Computed values

| Formula | Symmetry | Case | Functional | Remark | top zone-centre optical mode [1/cm] | lab value |
|---|---|---|---|---|---|---|
| AuRbO$_{2}$ | #12 | - | SevenNet-l3i5+D3(BJ) (machine-learned potential) | without LO-TO splitting | 539 | - |
| Ge$_{4}$C | #160 | (0001) in-plane biaxial strain of +2% | r²SCAN | without LO-TO splitting | 632 | - |
| In$_{3}$NaP$_{2}$Te$_{2}$ | #115 | (001) in-plane biaxial strain of -3% | HISS | without LO-TO splitting | 346 | - |
| ScNbO4 | Pnc2 | - | PET-OMAD-S (machine-learned potential) | without LO-TO splitting | 817 | - |
| BaAu2SnS2Se2 | C2 | on the lattice of BaAg2SnS2Se2 | PET-OMAD-S (machine-learned potential) | without LO-TO splitting | 318 | - |
| Mg7HgO8 | Cmmm | - | PET-OMAD-S (machine-learned potential) | without LO-TO splitting | 611 | - |
| Ba2Mg2Sb2O | P63/mmc | - | PBEsol | without LO-TO splitting | 621 | - |
| MgNa$_{2}$SiSe$_{4}$ | #121 | - | N12 | without LO-TO splitting | 419 | - |
| Cd$_{2}$Hg$_{2}$Se$_{3}$Te | #6 | (100) in-plane biaxial strain of +1.5% | LDA | without LO-TO splitting | 191 | - |
| AgBaSi$_{2}$P$_{3}$ | #11 | keeping the BaCuSi$_{2}$P$_{3}$ lattice | PBEsol | without LO-TO splitting | 521 | - |
| PtCu2Sn2 | P-6m2 | - | PET-MAD-S 1.6 (machine-learned potential) | without LO-TO splitting | 221 | - |
| KNa2ZnH5 | Immm | -1% biaxial strain in the (001) plane | r²SCAN | without LO-TO splitting | 1320 | - |
| ordered PbS$_{0.4}$Se$_{0.6}$ | #166 | - | HSE06 | without LO-TO splitting | 228 | - |
| YNbO4 | P2/c | - | r²SCAN | without LO-TO splitting | 805 | YNbO4 (M fergusonite (monoclinic), C2/c): highest zone-centre phonon = 832 cm⁻¹ (Raman-active modes only, Raman spectroscopy) |
| Zn$_{3}$BeTe$_{4}$ | #156 | - | SevenNet-0 (machine-learned potential) | without LO-TO splitting | 428 | - |
| BiSbAs$_{2}$ | #160 | uniaxial strain ∥ [1$\bar{1}$00]: -0.5% | LDA | without LO-TO splitting | 212 | - |
| ordered Mg$_{0.75}$Zn$_{0.25}$S | #121 | - | PBEsol | without LO-TO splitting | 350 | - |
| In$_{2}$SnTe$_{4}$ | #166 | - | LDA | without LO-TO splitting | 153 | - |
| Ba3Ti2O7 | Fmm2 | at 5 GPa | PBEsol | without LO-TO splitting | 636 | - |
| Zn$_{3}$CuY$_{3}$Si$_{2}$ | #189 | - | PET-OMat-S (machine-learned potential) | without LO-TO splitting | 301 | - |
| Rb$_{2}$TeBr$_{4}$I$_{2}$ | #12 | - | PET-OMAD-S+D3(BJ) (machine-learned potential) | without LO-TO splitting | 199 | - |
| 15R-zinc sulfide | - | uniaxial strain ∥ [11$\bar{2}$0]: +3.6% | PBEsol | without LO-TO splitting | 334 | unstrained ZnS (F-43m): highest zone-centre phonon = 277.5 cm⁻¹ (16 K, Raman scattering) |
| ZnAlCu$_{2}$Mg$_{8}$ | #89 | uniaxial strain ∥ [001]: +1% | PBEsol | without LO-TO splitting | 302 | - |
| NbCrSr$_{2}$O$_{6}$ | #12 | at p = 4 GPa | r²SCAN | not the ground state; without LO-TO splitting | 851 | - |